We ran DFT-PBE on SnPb₄Se₅(100) surface (space group I4/mmm) (thickness t = 4.3 Å) (remark: doubtful: it includes the strain energy of another functional's geometry) and found that its specific surface energy is 0.20 J m⁻².
We ran PET-OMat-S (machine-learned potential) on VNb₂CN₂(001) surface (space group I4/mmm) (thickness t = 6.7 Å) and found that its specific surface energy is 0.34 J m⁻².
We ran PET-MAD-S 1.6+D3(BJ) (machine-learned potential) on a substitutional Sn impurity at the Ga site (next to 1 As and 3 Sb) in ordered Ga₀.₄Al₀.₆As₀.₈Sb₀.₂ (space group Cm) (1/6 substitution) and found that its substitution energy is 0.90 eV.
We ran DFT-PBEsol on Fe₃O₄ (space group I4₁/amd) (remark: not the ground state) and found that its N(E) within ~0.4 eV of EF is 0.872 states/eV per atom, its degree of spin polarisation around EF is -92.62 % and its max. atomic spin moment ms is 3.358 μ_B. When Fe3O4 (Fd-3m) is measured, the ordered moment is 3.6 μB (single crystal, for Fe, 298 K, B (octahedral) site, possibly 1.2% Ti, room temperature uncertain).
When a substitutional Ru impurity at the In site (site 4 of 4) in ordered In₀.₈Al₀.₂P (space group Cm) (1/12 substitution) is calculated with DFT-PBE, the lattice parameter along the a axis is 7.150 Å, the cell length b is 4.125 Å, the length of lattice vector c is 16.93 Å, the average distance from the dopant site to its 4 nearest neighbors is 2.276 Å and the volumetric strain based on volume per atom is -2.083 %.
We ran DFT-PBEsol on FeNi2Pt (space group P4/mmm) and found that its net spin moment is 1.20 μB/atom.
We ran DFT-PBE on rhombohedral ScF₃ (space group R3̄c) (remark: doubtful: the cell may not be fully relaxed) and found that its crystallographic density Dx is 2.542 g/cm3, its lattice parameter along the a axis is 5.728 Å and its length of lattice vector c is 14.06 Å. As measured, it has a density of 2.62 g/cm³.
When Cd₂MgO₃(101̄0) surface (space group P3̄m1) (thickness t = 11.2 Å) is calculated with DFT-PBE, the specific surface energy is 1.62 J m⁻².
When zinc-blende CdTe (space group F-43m) is calculated with PET-MAD-S 1.6+D3(BJ) (machine-learned potential), the B0 is 40 GPa. As measured, CdTe (F-43m) has a bulk modulus of 42.4 GPa (cubic, 298 K).
We ran DFT-PBEsol on Ag₆Au(112̄0) surface (space group R3̄) (thickness t = 3.8 Å) and found that its specific surface energy is 1.15 J m⁻².
We ran PBEsol+D3(BJ) on the (11-20) surface of KSr2AsI2 (space group P-6m2) (6.7 Å film) and found that its ionization energy is 2.07 eV.
We ran WC on W₃Nb (space group Cmmm) and found that its N(E) within ~0.2 eV of EF is 0.400 states/eV per atom and its average electron speed at the Fermi level is 7.339 10⁵ m/s.
When rutile-type MgH₂(100) surface (thickness t = 9.0 Å) is calculated with HSE06@PBE, the theoretical band gap Eg is 4.56 eV.
When a substitutional Zn impurity at the Ga site (site 1 of 3) in ordered In₀.₂₅Ga₀.₇₅S (space group P3m1) (1/12 substitution) is calculated with PBE+D3(BJ), the substitution energy is 0.85 eV.
When antiperovskite InSc₃N (space group Pm3̄m) is calculated with DFT-PBE, the volume per atom is 17.9 Å^3/atom. As measured, InSc3N (Pm-3m) has a volume of 17.60 Å³/atom (diffraction).
When ordered W₀.₇₅Mo₀.₂₅S₁.₅Se₀.₅ (space group Cm) is calculated with MACE-MPA-0+D3(BJ) (machine-learned potential) (remark: without LO-TO splitting), the highest Γ-point phonon frequency is 426 1/cm.
We ran r2SCAN+SOC on a slab model of the (110) surface of AlRu (thickness ~11 Å, Ge replacing the outermost Al atoms) and found that its E_vac − EF is 4.67 eV.
When VMo2NbO8 (space group Pmmm) is calculated with DFT-PBEsol (remark: doubtful), the N(E) within ~0.4 eV of EF is 0.570 states/eV per atom.
When HfTiCN(110) surface (space group P4/mmm) (thickness t = 6.7 Å) is calculated with DFT-PBEsol, the average nearest-neighbour interatomic distance is 2.142 Å, the separation of the film's two opposite outermost atomic planes is 4.548 Å and the separation of the closest pair of atoms is 2.021 Å.
We ran rigid-ion Morse (force field) on BaCaZr2O6 (space group Fm-3m) and found that its elastic-constant Debye temperature TD is 599.9 K.
When an isolated sheet of PbO (space group P4/nmm) (number of layers: 1) is calculated with DFT (LDA), the theoretical minimum direct band gap is 2.489 eV. When bulk PbO (P4/nmm) is measured, the smallest direct gap is 2.84 eV (300 K, optical absorption).
When Al₃CuPt(112̄0) surface (space group P3m1) (thickness t = 6.4 Å) is calculated with DFT-PBE, the E_vac − EF is 4.57 eV.
When the (110) surface of γ-TiAl (space group P4/mmm) (4.0 Å film) is calculated with DFT-r2SCAN, the E_vac − EF is 4.01 eV.
When a neutral Ga vacancy (next to 3 La and 6 Mg) in Mg3La3TlGa2 (space group P3) (27-atom cell) is calculated with DFT-PBE, the mean outward NN displacement Δr around the defect is -0.022 Å and the maximum atomic displacement in the host lattice is 0.059 Å.